{"compound": "As₄Ga₃In₃Sb₂", "space_group": "P3m1", "method": "PET-MAD-S 1.6 (machine-learned potential)", "average volume per atom [Å^3/atom]": 27.7}
{"compound": "beta-lutetium pyrosilicate", "method": "BLYP", "average volume per atom [Å^3/atom]": 13.3, "experimental value": "volume 12.51 Å³/atom (293 K, diffraction)"}
{"compound": "Ca₄S₅Sr₂Te", "space_group": "C2", "method": "PET-MAD-S 1.6 (machine-learned potential)", "average volume per atom [Å^3/atom]": 26.1}
{"compound": "V-Au compound VAu₇", "space_group": "Fm3̄m", "method": "HISS", "average volume per atom [Å^3/atom]": 17.6}
{"compound": "NSc₂Si₂Y₂", "space_group": "I4/mmm", "method": "r2SCAN+SOC", "average volume per atom [Å^3/atom]": 19.8}
{"compound": "Ta2Ti3Ge", "space_group": "R-3m", "method": "PBEsol", "average volume per atom [Å^3/atom]": 16.2}
{"compound": "Ca₂Ir₂GaSi (calcium iridium gallium silicide)", "space_group": "P4mm", "method": "LDA", "average volume per atom [Å^3/atom]": 19.3}
{"compound": "La₃LuO₆ (lanthanum lutetium oxide)", "space_group": "P3m1", "system": "+1.2% uniaxial strain along [0001]", "method": "r2SCAN", "average volume per atom [Å^3/atom]": 15.6}
{"compound": "Al₂In₂NSb₃", "space_group": "P4̄m2", "method": "HSE06", "average volume per atom [Å^3/atom]": 26.4}
{"compound": "Rh3PtAl4", "space_group": "Pmmm", "method": "MACE-MPA-0 (machine-learned potential)", "average volume per atom [Å^3/atom]": 13.8}
{"compound": "TaCoGe (tantalum cobalt germanide)", "space_group": "P4/nmm", "method": "r2SCAN+rVV10", "average volume per atom [Å^3/atom]": 13.8}
{"compound": "wurtzite gallium arsenide", "system": "-0.5% biaxial strain in the (11-20) plane", "method": "GFN1-xTB (tight binding)", "average volume per atom [Å^3/atom]": 23.9, "experimental value": "unstrained GaAs (F-43m): volume 22.59 Å³/atom (diffraction)"}
{"compound": "AlBN₂", "space_group": "P4̄m2", "system": "-0.75% biaxial strain in the (110) plane", "method": "r2SCAN", "average volume per atom [Å^3/atom]": 8.0}
{"compound": "Li-Nb-Ir-Tl compound LiNbIrTl", "space_group": "F4̄3m", "method": "PBEsol", "average volume per atom [Å^3/atom]": 16.0}
{"compound": "Ir5Al3", "space_group": "Cmmm", "method": "PBEsol", "average volume per atom [Å^3/atom]": 13.8}
{"compound": "O₆SeTe", "space_group": "R3̄", "method": "LDA", "average volume per atom [Å^3/atom]": 10.2}
{"compound": "Ni₃SnN (nickel tin nitride)", "space_group": "Pm3̄m", "system": "+3% biaxial strain in the (111) plane", "method": "LAK", "average volume per atom [Å^3/atom]": 12.4}
{"compound": "KI₂ (potassium iodide)", "space_group": "R3̄m", "method": "r2SCAN+D3(BJ)-ATM", "average volume per atom [Å^3/atom]": 53.6}
{"compound": "SrCa2LaNi", "space_group": "P4/mmm", "method": "HISS", "average volume per atom [Å^3/atom]": 37.3}
{"compound": "Mg2YIn5O2", "space_group": "I4/mmm", "method": "HSE06", "average volume per atom [Å^3/atom]": 23.1}
{"compound": "Hf2ZrS3Se3", "space_group": "P3m1", "system": "at 2 GPa", "method": "rVV10", "average volume per atom [Å^3/atom]": 23.2}
{"compound": "PbSe₂Sn₃Te₂", "space_group": "Cmmm", "method": "optB88-vdW", "average volume per atom [Å^3/atom]": 31.1}
{"compound": "TbAgTe₂ (terbium silver telluride)", "space_group": "P4̄2₁m", "system": "at 1.5 GPa", "method": "HSE06", "average volume per atom [Å^3/atom]": 29.2}
{"compound": "SnZn4Se5", "space_group": "Imm2", "method": "r2SCAN", "average volume per atom [Å^3/atom]": 25.1}
{"compound": "Ta3W2Rh", "space_group": "P4/mmm", "method": "HSE06", "average volume per atom [Å^3/atom]": 16.5}
{"compound": "Al2AsSb", "space_group": "P-4m2", "system": "-0.5% uniaxial strain along [110]", "method": "HSE06", "average volume per atom [Å^3/atom]": 25.9}
{"compound": "Sc-Hf-Cu compound Sc₂HfCu", "space_group": "P4/mmm", "method": "HSE12s+SOC", "average volume per atom [Å^3/atom]": 20.7}
{"compound": "Cd₂Pb₂S₃Te", "space_group": "Pm", "method": "SCAN+rVV10", "average volume per atom [Å^3/atom]": 29.5}
{"compound": "NiAl (nickel monoaluminide)", "space_group": "P2₁3", "method": "OFR2", "average volume per atom [Å^3/atom]": 11.9, "experimental value": "NiAl (Pm-3m): volume 11.96 Å³/atom (diffraction)"}
{"compound": "Ta3Nb3As3Sb2P", "space_group": "C2", "system": "-2.25% biaxial strain in the (001) plane", "method": "r2SCANh", "average volume per atom [Å^3/atom]": 17.6}
{"compound": "CdSiP₂ (cadmium silicon phosphide)", "space_group": "I4̄2d", "system": "+1% uniaxial strain along [100]", "method": "PBEsol", "average volume per atom [Å^3/atom]": 21.0}
{"compound": "AsMg₂P₇", "space_group": "P1", "system": "-1% biaxial strain in the (001) plane", "method": "PET-MAD-S 1.6 (machine-learned potential)", "average volume per atom [Å^3/atom]": 19.9}